Computed values

Ag7O28P8Zn (C2, #5) | HSE06 | V/N: 13 Å³ per atom
BeTi36 (P-3m1, #164), NSP calculation | r²SCAN | ρ: 4.53 g/cm^3 | crystal binding energy relative to isolated atoms: 4.60 eV/atom | density of states at the Fermi level: 0.817 per eV per atom
CrO32Y15 (Cm, #8), (20-1) slab | r²SCAN | surface energy per unit area: 1.0 J m-2
KMnO6WY (P21, #4) | HSE06 | calculated smallest direct gap: 3.48 eV | calculated band gap including spin-orbit coupling: 3.30 eV
Cd2CuInSe4 (I-42m, #121) | the study of doping limits (r2SCAN, against HSE06's band edges) | E_C − E_F at the n-type doping limit: -0.275 eV | p-type doping limit relative to the valence band maximum: 0.43 eV
AgPrSn (P63mc, #186) | r²SCAN (remark: 4f moments left out) | total magnetic moment per atom: 0.0 Bohr magnetons per atom
NdZn11 (I41/amd, #141) | r²SCAN (remark: 4f moments left out) | total magnetic moment per atom: 0.0 Bohr magnetons per atom
PbPtSb (P2/m, #10) | r²SCAN | V/N: 25 Å³ per atom
Cu3NbSe2Te2 (Cmm2, #35) | HSE06+D3 | calculated E_gap: 1.6 eV
HfTeSe4 (P2/m), (100) surface | r2SCAN+rVV10 | ionisation energy: 5.8 eV
α-Al2O4Sr | DD-RSH-CAM with spin-orbit coupling | calculated E_gap: 8.3 eV [experimental value: band gap = 6.5 eV]
SbTi8 (R-3, #148) | r²SCAN | mean formation energy of a set of vacancies: 1.72 eV